rVV10 gives Li2B4O7 [#110] a cell length a of 9.503 angstrom and a lattice parameter c of 10.413 angstrom. Experimentally, it has a = 9.47, c = 10.26 Å (tetragonal).
B3LYP gives NaAl11O17 [P63/mmc] a cell length a of 5.621 angstrom and a lattice parameter c of 22.685 angstrom. As measured, NaAl11O17 (P63/mmc) has a = 5.594, c = 22.53 Å (β alumina, nonstoichiometric, 29% excess soda).
r2SCAN+D3 predicts that delta-NbNi3 has a cell length a of 4.194 angstrom, a lattice parameter b of 5.037 angstrom and a lattice parameter c of 4.490 angstrom. Experiment gives it a = 4.25, b = 5.11, c = 4.54 Å (diffraction, on the paper's own axes).
optB86b-vdW gives β-SiC a cell length a of 4.374 angstrom. Experiment gives it a = 4.359 Å (3C, 300 K).
BEEF-vdW gives half-Heusler HfPdSn [#216] a cell length a of 6.388 angstrom. As measured, it has a = 6.299 Å (diffraction).
PBE gives alpha-MgH2 a cell length a of 4.518 angstrom and a lattice parameter c of 3.012 angstrom. When MgH2 (P42/mnm) is measured, a = 4.503, c = 3.012 Å (α, rutile type).
r2SCANh gives monoclinic Li2ZrO3 [#15] a cell length a of 5.364 angstrom, a lattice parameter b of 9.010 angstrom, a lattice parameter c of 5.390 angstrom and a unit-cell angle β of 112.14 deg. Experiment gives it a = 5.422, b = 9.022, c = 5.419 Å (neutron powder diffraction, on the paper's own axes).
MS2 gives Cr2AlC MAX phase [#194] a cell length a of 2.845 angstrom and a lattice parameter c of 12.788 angstrom. In the lab, it shows a = 2.859, c = 12.814 Å (hexagonal 211 MAX phase, ceramic, low-incidence XRD).
BLYP predicts that 1T-HfTe2 [P-3m1] (remark: it relaxed far from the starting structure) has a cell length a of 4.125 angstrom and a lattice parameter c of 12.300 angstrom. In the lab, it shows a = 3.949, c = 6.651 Å (octahedral, metal-rich sample).
revPBE+D3 gives spinel ZnCr2O4 a cell length a of 8.340 angstrom. Measurements on it find a = 8.327 Å (spinel, X-ray diffraction).
LAK predicts that delta-Er2S3 [#11] has a cell length a of 10.128 angstrom, a lattice parameter b of 4.016 angstrom, a lattice parameter c of 17.723 angstrom and a unit-cell angle β of 98.59 deg.
BLYP predicts that B11 TiAu [#129] has a cell length a of 3.407 angstrom and a lattice parameter c of 6.230 angstrom. Measurements on it find a = 3.335, c = 6.028 Å.
HSE06 predicts that BaH2 [Pnma] has a cell length a of 6.812 angstrom, a lattice parameter b of 4.147 angstrom and a lattice parameter c of 7.836 angstrom. In experiments on it, a = 6.81, b = 4.168, c = 7.87 Å (powder X-ray diffraction, on the paper's own axes).
PBE+D3 gives filled skutterudite LaRu4P12 a cell length a of 8.024 angstrom. In experiments on it, a = 8.06 Å (powder).
rVV10 predicts that α-Bi2O3 has a cell length a of 5.978 angstrom, a lattice parameter b of 8.191 angstrom, a lattice parameter c of 7.528 angstrom and a unit-cell angle β of 112.31 deg. Measurements on it find a = 5.849, b = 8.166, c = 7.51 Å (monoclinic alpha, P21/c setting, on the paper's own axes).
RPBE predicts that K2AgIn3Se6 [#15] has a cell length a of 12.169 angstrom, a lattice parameter b of 12.131 angstrom, a lattice parameter c of 22.247 angstrom and a unit-cell angle β of 98.23 deg.
PBE gives BaMnO3 [#186] a cell length a of 5.757 angstrom and a lattice parameter c of 4.830 angstrom. When BaMnO3 (P63mc) is measured, a = 5.7, c = 4.816 Å (powder X-ray diffraction).
revTPSS gives TiAl3-type TaPd3 a cell length a of 3.877 angstrom and a lattice parameter c of 7.954 angstrom. Experiment gives it a = 3.88, c = 7.978 Å (D022).
revPBE gives LaPt [#63] a cell length a of 4.021 angstrom, a lattice parameter b of 11.252 angstrom and a lattice parameter c of 4.610 angstrom. When LaPt (Cmcm) is measured, a = 3.974, b = 11.037, c = 4.558 Å (on the paper's own axes).
HSE06+D3 predicts that cubic BaTiO3 [#221] has a cell length a of 3.942 angstrom. Measurements on it find a = 3.98 Å (E2_1 (perovskite type)).
B3LYP gives Yb2Ti2O7 [Fd-3m] a cell length a of 10.084 angstrom. When it is measured, a = 10.03 Å (cubic pyrochlore, 300 K, powder X-ray diffraction).
revPBE predicts that inverse spinel MgFe2O4 [#74] has a cell length a of 5.971 angstrom, a lattice parameter b of 6.036 angstrom and a lattice parameter c of 8.424 angstrom.
PBE+D3 predicts that rock-salt LaN [#225] has a cell length a of 5.269 angstrom. Experiment gives it a = 5.286 Å (rock salt).
HSE06+D3 gives CuAl2-type FeGe2 a cell length a of 5.886 angstrom and a lattice parameter c of 4.872 angstrom. When it is measured, a = 5.899 Å (CuAl2 type).